Calculated properties

crystal & symmetry & system & functional & remark & result & measured \\
\hline
WCr2 & - & (10-10) film, about 8 Å thick, with Mo for the outermost Cr & HISS & - & density of states within about 0.2 eV of the Fermi level 0.560 states/eV per atom & - \\
HfTiS4 & P21 & (100) surface, 11.6 Å film & HSE06 hybrid DFT & - & calculated band gap 1.34 eV & - \\
Sn4Si3Ge5 & Cm & - & MACE-MPA-0 (machine-learned potential) & - & shear modulus (Hill average) 27.60 GPa; Young's modulus (Hill average) 71.66 GPa; Poisson's ratio (Hill average) 0.298; Vickers hardness (empirical estimate) 4.167 GPa & - \\
Cs$_2$TaSI$_5$ & I4mm & P substituting for S, 1 out of 4 & r2SCAN meta-GGA & - & calculated widest gap near the Fermi level 0.903 eV; calculated gap between filled and empty levels 0.000 eV & - \\
CaPdZn2Ge & Imm2 & - & DFT (PBEsol) & - & volume 18.2 Å³ per atom & - \\
La3NiCu3 & C2/m & - & PET-OMat-S (machine-learned potential) & - & shear modulus (Hill average) 14.53 GPa; Young's modulus (Hill average) 40.05 GPa; Poisson's ratio (Hill average) 0.378; longitudinal speed of sound in a polycrystal 3.275 km/s; transverse speed of sound in a polycrystal 1.449 km/s; elastic Debye temperature 171.6 K & - \\
La$_4$SbTe$_7$ & P-4m2 & neutral La-site vacancy (next to 9 Te), relative to the pure elements, supercell of 24 atoms & DFT-LDA & doubtful: it includes the strain energy of another functional's geometry & defect formation energy 5.83 eV & - \\
Ti$_2$Sn$_2$SSe$_7$ & Cm & - & DFT-LDA & - & density of states within about 0.4 eV of the Fermi level 0.357 states/eV per atom & - \\
FrAsTeO6 & P312 & neutral O vacancy, 27-atom cell, from the pure elements & r2SCAN meta-GGA & doubtful & defect formation energy 2.24 eV & - \\
HZn2BO4 & P21 & Fe substituting for Zn (site 2 of 2), 1 in 8 & HSE12s & - & calculated widest gap near the Fermi level 3.164 eV; calculated gap between filled and empty levels 3.164 eV; net spin moment of the cell 4 μB; largest spin moment on one atom 3.528 μB & undoped HZn2BO4 (P21): band gap = 5.33 eV (powder, 295 K, diffuse reflectance) \\
K2PbSn2Se4 & C2/m & (010) surface, 6.2 Å film & DFT-LDA & - & electron affinity 3.36 eV & - \\
SiO$_2$ & P1 & H substituting for O (site 3 of 8), 1 out of 32 & r2SCANh & - & calculated gap between filled and empty levels 3.402 eV; net spin moment of the cell 1 μB; largest spin moment on one atom 0.302 μB & - \\